First-principles data

Formula  Space group  Case  expt.  Theory  Remark  Result
CoNiSi2  P21  +3.6% shear strain between [010] and [001]  -  r²SCAN  -  electronic density of states near the Fermi level (within about 0.2 eV) 0.390 states/eV per atom; total energy per atom referenced to zero strain 4.625 meV/atom; shear stress component 3.784 GPa
Co1 Cu8 Ti7  Pmm2, No. 25  -  -  GGA-PBEsol  -  electronic density of states near the Fermi level (within about 0.4 eV) 0.678 states/eV per atom
Mo1 Pt2 Se5 Te1  Cm, No. 8  +0.75% [010] uniaxial strain  -  r2SCAN+rVV10  -  longest Mo–X distance (X = first-shell neighbor) 3.067 angstrom; mean transverse strain ε_trans -0.217 %
Cd5 S3 Se3 Zn1  P3m1, No. 156  (10-10) plane strained biaxially by -2.25%  -  GGA-PBEsol  -  electron effective mass m* 0.09 m_0
Mo1 N5 Zr4  R-3m, No. 166  -  -  r²SCAN  -  mean atomic volume 11.7 Å³/atom
ε-molybdic oxide  -  (001) plane strained biaxially by -0.5%  unstrained MoO3 (Pnma): volume 12.69 Å³/atom (diffraction)  r2SCAN+rVV10  -  mean atomic volume 12.3 Å³/atom
Li2 Se2 Si1 Te2 Zn1  C2, No. 5  -  -  GGA-PBEsol  -  incompressibility 36 GPa
Co1 Fe2 Pt8  C2/m, No. 12  -  -  SevenNet-l3i5 (machine-learned potential)  doubtful: it relaxed to a cell whose proportions differ from the given one's by over 8%  incompressibility 274 GPa
Bi5 S4 Sb1 Te5  P3m1, No. 156  (0001) plane strained biaxially by -1%  -  r2SCAN+D3(BJ)  -  total energy per atom referenced to zero strain 1.644 meV/atom; average in-plane stress (tensile positive) -0.853 GPa
C6 F4 I2  P21/c, No. 14  (001) plane strained biaxially by -1%  -  HSE06+D3  -  computed Eg^dir 4.054 eV
La2RhPt3Ge4  P-4m2  on the lattice of La2RhPt3Si4  -  BEEF-vdW  doubtful  electronic density of states near the Fermi level (within about 0.2 eV) 0.585 states/eV per atom
TaMoCo3Cu  R3m  -  -  LDA  -  electronic density of states near the Fermi level (within about 0.2 eV) 1.405 states/eV per atom; highest spin magnetic moment among all atomic sites 0.000 μ_B